First-principles data

At the r2SCAN meta-GGA level, AlBN2 in P3m1, No. 156 shows a mean electron mass of 0.49 electron masses.
According to r2SCAN+rVV10, C3H5N3O8 in Cmc2_1, No. 36 ((001) in-plane biaxial strain of -1%) has a volume of 9.6 Å³ per atom. In experiments on unstrained C3H5N3O8 (Cmc21), the volume is 10.48 Å³/atom (293 K, diffraction).
According to MACE-MPA-0 (machine-learned potential), PdNi2B in Cmcm, No. 63 (+1% biaxial (001) strain at constant perpendicular cell length) has an energy relative to the unstrained cell of 2.957 meV/atom and a mean in-plane stress, positive in tension of 4.346 GPa.
At the GGA-PBEsol level, SrFeAl2 in P2_1/m, No. 11 shows a bulk modulus of 50 GPa.
At the GGA-PBEsol level, zinc selenide (ZnSe) in P6_3/mmc, No. 194 shows a volume of 22.2 Å³ per atom. Experiment gives ZnSe (F-43m) a volume of 22.76 Å³/atom (diffraction).
According to r2SCAN+rVV10, Ir3Si2 in P-3m1, No. 164 ((0001) in-plane biaxial strain of +1%) has a density of states within about 0.2 eV of the Fermi level of 0.194 states/eV per atom.
At the r2SCAN meta-GGA level, Nb3CrC3 in R3m (-0.75% biaxial strain in the (0001) plane) shows a density of states within about 0.2 eV of the Fermi level of 0.266 states/eV per atom, an energy relative to the unstrained cell of 2.502 meV/atom and a mean in-plane stress, positive in tension of -4.539 GPa.
At the r2SCAN meta-GGA level, ordered Sn0.375Ge0.625S in Cm, No. 8 (remark: doubtful: it includes the strain energy of another functional's geometry) shows an energy of formation of -0.23 eV per atom.